First-principles data

We ran DFT (r2SCAN) on TaBaTeO6 [P-31c] (remark: has imaginary modes; may be too low, without LO-TO splitting) and found that its phonon cutoff frequency is 706 cm⁻¹. When Cs2UO2Br4 (cesium uranyl bromide) [P2_1/c] is calculated with r²SCAN+rVV10, the phonon cutoff frequency is 932 cm⁻¹, the highest zone-centre LO frequency is 932 cm⁻¹, the average phonon frequency ⟨ω⟩ is 158 cm⁻¹, the θD (from mean phonon frequency) is 303 K, the largest phonon DOS gap is 569 cm⁻¹ and the zero-point vibrational energy (ZPVE) is 29.3 meV/atom. We ran DFT (r2SCAN) on Co5Ge [Cmmm] and found that its phonon cutoff frequency is 297 cm⁻¹, its average phonon frequency ⟨ω⟩ is 193 cm⁻¹, its θD (from mean phonon frequency) is 370 K, its largest phonon DOS gap is 0 cm⁻¹, its zero-point vibrational energy (ZPVE) is 35.9 meV/atom and its specific heat at constant volume at 298 K is 0.377 J g⁻¹ K⁻¹. When Zr(PO4)F [C2/c] is calculated with DFT (r2SCAN), the phonon cutoff frequency is 1211 cm⁻¹, the highest zone-centre LO frequency is 1210 cm⁻¹, the average phonon frequency ⟨ω⟩ is 456 cm⁻¹, the θD (from mean phonon frequency) is 875 K, the largest phonon DOS gap is 331 cm⁻¹ and the zero-point vibrational energy (ZPVE) is 84.8 meV/atom. When Ag2LaF8 [I422] is calculated with DFT (r2SCAN) (remark: has imaginary modes; may be too low, without LO-TO splitting), the phonon cutoff frequency is 562 cm⁻¹. When GeAsTe3 [P-31m] is calculated with r²SCAN+rVV10, the phonon cutoff frequency is 300 cm⁻¹, the average phonon frequency ⟨ω⟩ is 114 cm⁻¹, the θD (from mean phonon frequency) is 218 K, the largest phonon DOS gap is 62 cm⁻¹, the zero-point vibrational energy (ZPVE) is 21.1 meV/atom and the specific heat at constant volume at 298 K is 0.227 J g⁻¹ K⁻¹. We ran DFT (r2SCAN) on MnCaOS [Cmc2_1] and found that its phonon cutoff frequency is 594 cm⁻¹, its highest zone-centre LO frequency is 594 cm⁻¹, its average phonon frequency ⟨ω⟩ is 249 cm⁻¹, its θD (from mean phonon frequency) is 477 K, its largest phonon DOS gap is 59 cm⁻¹ and its zero-point vibrational energy (ZPVE) is 46.2 meV/atom. We ran DFT (r2SCAN) on ZnTa2O6 (zinc tantalate) [Imm2] and found that its phonon cutoff frequency is 954 cm⁻¹, its highest zone-centre LO frequency is 954 cm⁻¹, its average phonon frequency ⟨ω⟩ is 356 cm⁻¹, its θD (from mean phonon frequency) is 683 K, its largest phonon DOS gap is 125 cm⁻¹ and its zero-point vibrational energy (ZPVE) is 66.3 meV/atom. When K3Ca2UTe6 [C2/m] is calculated with r²SCAN+rVV10 (remark: may be too low, without LO-TO splitting), the phonon cutoff frequency is 197 cm⁻¹. Experimentally, RuSb (Pnma) has a Debye temperature of 212 K (calorimetric). We ran DFT (r2SCAN) on RuSb [Pnma] and found that its phonon cutoff frequency is 239 cm⁻¹, its average phonon frequency ⟨ω⟩ is 151 cm⁻¹, its θD (from mean phonon frequency) is 290 K, its largest phonon DOS gap is 0 cm⁻¹, its zero-point vibrational energy (ZPVE) is 28.1 meV/atom and its specific heat at constant volume at 298 K is 0.213 J g⁻¹ K⁻¹. We ran r²SCAN+U on TiCr2NiO6 [R3] and found that its phonon cutoff frequency is 730 cm⁻¹, its highest zone-centre LO frequency is 712 cm⁻¹, its average phonon frequency ⟨ω⟩ is 400 cm⁻¹, its θD (from mean phonon frequency) is 768 K, its largest phonon DOS gap is 9 cm⁻¹ and its zero-point vibrational energy (ZPVE) is 74.5 meV/atom. We ran DFT (r2SCAN) on ScCrS3 [R-3] and found that its phonon cutoff frequency is 392 cm⁻¹, its highest zone-centre LO frequency is 375 cm⁻¹, its average phonon frequency ⟨ω⟩ is 237 cm⁻¹, its θD (from mean phonon frequency) is 455 K, its largest phonon DOS gap is 0 cm⁻¹ and its zero-point vibrational energy (ZPVE) is 44.1 meV/atom.